| formula | space group | system | theory | remark | result | experiment |
|---|---|---|---|---|---|---|
| Mg4ZrTaFe2Rh8 | I4/mmm, no. 139 | - | DFT-r2SCAN | - | largest on-site spin moment 3.464 μ_B | - |
| In3AlGaP2As3 | Pm, no. 6 | ε_[001] = -0.8%, uniaxial | PET-OMAD-S (machine-learned potential) | - | ΔE vs. the undeformed cell 0.494 meV/atom; uniaxial stress (tension positive) -0.798 GPa | - |
| 1T-silicon ditelluride | P-3m1, no. 164 | uniaxially strained by +2.4% along [1-100], zero transverse strain | HISS | doubtful: the k-mesh, or the interpolation on it, may be too coarse | near-Fermi-level density of states (DOS, window half-width ≈ 0.2 eV) 0.276 states/eV per atom; average Fermi velocity 4.814 10⁵ m/s | - |
| NbWSe4 | Pm | - | r2SCAN+D3(BJ) | - | formation energy from the elements -0.79 eV per atom | - |
| KLiSeO4 | I-4m2 | - | DFT-r2SCAN | doubtful: a missing or small moment may come from starting with too little spin, or none | energy relative to the ordered F-43m structure 731.9 meV/atom | - |
| Ti2Ag | Cmcm, no. 63 | - | v2-sregTM | - | theoretical bandgap 0.00 eV | - |
| Co4ZnAl3 | P4/mmm, no. 123 | at the lattice parameters of Co4ZnGa3 | PET-OMat-S (machine-learned potential) | - | bulk modulus B 153 GPa | - |
| GaBr2I | C2/m, no. 12 | - | DD-PBE0 | - | theoretical lowest direct band-gap energy E_dir 4.720 eV | - |
| CsNa2As | R3m, no. 160 | - | mBEEF | - | atomic volume 37.0 Å3/atom | - |
| C7BrF4N | Pna2_1, no. 33 | - | HSE06+D3 | - | theoretical lowest direct band-gap energy E_dir 4.441 eV | - |
| La4TiAsTe2 | P2/m | - | DFT (LDA) | - | magnetic moment 0.39 Bohr magnetons per atom | - |
| Mg4Zn3CdTe8 | C2, no. 5 | - | DFT-PBEsol | - | atomic volume 31.4 Å3/atom | - |
| Cr2As | Fm-3m, no. 225 | - | DFT-r2SCAN | not the ground state | theoretical bandgap 0.00 eV | - |
| PtAg3 | Pm-3m, no. 221 | +1.2% [001]/[110] shear strain | DFT (LDA) | - | near-Fermi-level density of states (DOS, window half-width ≈ 0.2 eV) 0.292 states/eV per atom; average Fermi velocity 8.293 10⁵ m/s | - |
| RuCu4Au4 | I4/mmm, no. 139 | - | r2SCAN+rVV10 | doubtful: it includes the strain energy of another functional's geometry | formation energy from the elements 0.14 eV per atom | - |
| C31H19N3 | Cc | at 1.5 GPa | rVV10 | - | hole effective mass (harmonic mean over directions) 2.735 m0 | - |
| Na2ZrSeO6 | R-3 | -2% biaxial strain in the (0001) plane | DFT-r2SCAN | - | atomic volume 10.8 Å3/atom | - |
| C7H7BrN2S | P-1 | at 2 GPa | HSE06+D3 | - | atomic volume 10.6 Å3/atom | C7H7BrN2S (P-1) at ambient pressure: volume 11.90 Å³/atom (100 K, diffraction) |
| MgPb4S5 | R-3m, no. 166 | - | vdW-DF-cx | - | atomic volume 24.8 Å3/atom | - |
| ScCoC | P4_2/mmc, no. 131 | opposite spins on successive (110) layers | DFT-PBEsol | - | near-Fermi-level density of states (DOS, window half-width ≈ 0.4 eV) 0.639 states/eV per atom; total energy with respect to the ferromagnetically initialised solution 5.43 meV per Co atom | - |
| Pb2HgZn2Te5 | R3m, no. 160 | - | DFT-r2SCAN | - | hole effective mass (harmonic mean over directions) 0.511 m0 | - |
| V2CrRh5 | Amm2, no. 38 | ordered Amm2 structure with 100% unlike-atom pairs | PET-OMat-S (machine-learned potential) | not the ground state | atomic volume 13.6 Å3/atom | - |
| NbMn4Co | F-43m | - | PET-OMat-S (machine-learned potential) | - | G_H 75.86 GPa; E_VRH 204.0 GPa; elastic stiffness coefficient c11 317.8 GPa; elastic stiffness coefficient c12 169.5 GPa; elastic stiffness coefficient c44 77.04 GPa; Poisson's ratio ν_H in the Hill approximation 0.345 | - |
| HfTi3Ge4 | Pmmm, no. 47 | at the lattice parameters of HfTi3Si4 | DFT-PBEsol | - | theoretical bandgap 0.00 eV | - |
| Hf3TiC2O2 | P-3m1, no. 164 | - | SevenNet-l3i5 (machine-learned potential) | - | bulk modulus B 215 GPa | - |
| LaTeSe2O | P4/nmm | +1.5% biaxial strain in the (001) plane | DFT-PBEsol | doubtful | ΔE vs. the undeformed cell 5.417 meV/atom | - |
| YbScRh2Te2 | P-4m2, no. 115 | under biaxial strain of -1% in the (001) plane | DFT-r2SCAN | - | (001) out-of-plane strain 0.863 % | - |
| W2Ru7Ir | P3m1, no. 156 | - | DFT-PBEsol | - | theoretical bandgap 0.00 eV | - |
| SeO2Cl2 | Fdd2, no. 43 | - | DFT (LDA) | - | theoretical bandgap 2.18 eV | - |
| AuAlSnSe4 | C2, no. 5 | I-4-type ordering | DFT-PBEsol | - | median optical transition energy 3.458 eV | - |
| Ba2LaTaO6 | R-3, no. 148 | under biaxial strain of -0.5% in the (11-20) plane | DFT-HSE06 | doubtful: the cells may differ in a second way, such as a distortion that only some of them made, so their differences needn't come from the stated change | theoretical lowest direct band-gap energy E_dir 5.225 eV; hole effective mass (harmonic mean over directions) 1.592 m0; ΔE vs. the undeformed cell 0.260 meV/atom; average in-plane stress (tensile positive) -0.797 GPa | - |
| Sr2BiSbO4BrCl | Pm | - | DFT-PBEsol | - | hole effective mass (harmonic mean over directions) 1.423 m0 | - |